Computed values

GaY2N3 (P3m1) by PBE0@PBE => calculated band gap 2.60 eV
zirconium titanate (Cmmm), (100) biaxial strain, ε = -1.6% by optB88-vdW => calculated smallest direct gap 2.234 eV [experimental value: unstrained ZrTiO4 (alloy, Pbcn): band gap = 3.65 eV (diffuse reflectance at room temperature)]
Hf2TaS2Se4, sheet, -0.75% biaxial strain in its plane by DFT (PBEsol) => mean distance to the nearest neighbour 2.553 Å, height between the outermost atoms 3.287 Å, shortest distance from Ta to its first shell of neighbours 2.458 Å, longest distance from Ta to its first shell of neighbours 2.599 Å
Cd2SeTe (R-3m), -2.4% biaxial strain in the (0001) plane by DFT (PBEsol) => strain normal to the (0001) plane 2.499 %